First-principles data

PdNi2In (P4/mmm)
functional: BLYP
electronic DOS in a window of about ±0.2 eV centered on the Fermi energy: 1.035 states/eV per atom
average v_F: 2.371 10⁵ m/s
degree of spin polarisation around E_F: -55.72 %
maximum local spin moment: 0.309 μ_B

Sn5C4Ge (#82)
functional: PBEsol
transverse elastic wave velocity in the polycrystal: 3.246 km s⁻¹
Θ_D (elastic): 409.1 K

W3In (#223)
functional: HSE06
electronic DOS in a window of about ±0.2 eV centered on the Fermi energy: 0.354 states/eV per atom
G_Hill: 120.6 GPa
Young's modulus (Voigt–Reuss–Hill average): 313.4 GPa
elastic stiffness c11: 510.2 GPa
elastic stiffness c12: 135.4 GPa
elastic stiffness c44: 89.09 GPa

CaTiPt2Al (#119)
functional: MACE-MPA-0 (machine-learned potential)
elastic stiffness c44: 29.98 GPa
Poisson's ratio ν_H in the Hill approximation: 0.366
speed of sound (longitudinal, polycrystalline): 3.980 km s⁻¹
transverse elastic wave velocity in the polycrystal: 1.831 km s⁻¹
Θ_D (elastic): 228.6 K

chalcopyrite AgInTe2
functional: WC
remark: doubtful: the gap is so narrow that the bands may be crossed or inverted
calculated E_gap: 0.1 eV
experiment: band gap = 0.97 eV (chalcopyrite, 300 K)

InAl2NP2 (#119), sheared by +1.5% between the [100] and [001] axes
functional: mTASK
calculated minimum direct band gap: 1.199 eV

LiAgIn2S4 (#82)
functional: LDA
remark: doubtful: it includes the strain energy of another functional's geometry
formation energy: -0.7 eV/atom

Ruddlesden-Popper Ba2SnO4, +0.8% biaxial strain parallel to (001)
functional: rigid-ion Morse (force field)
volume per atom: 17 A^3/atom
experiment: unstrained Ba2SnO4 (I4/mmm): volume = 16.17 Å³/atom (diffraction)

Zr2WS2Se4 (#156)
functional: rVV10
B_0: 39 GPa

MoW2Ru3Ni6 (#12)
functional: GAM
electronic DOS in a window of about ±0.4 eV centered on the Fermi energy: 0.853 states/eV per atom
alloy formation enthalpy from the P4/mmm parent compounds WRuNi2 and MoRuNi2: -0.482 meV atom⁻¹

Cs4Ca2MgZnAs4 (#121)
functional: HISS
calculated E_gap: 1.9 eV

W8Hg (#139), with the lattice vectors of Ta8Hg
functional: r2SCAN+SOC
calculated E_gap: 0.0 eV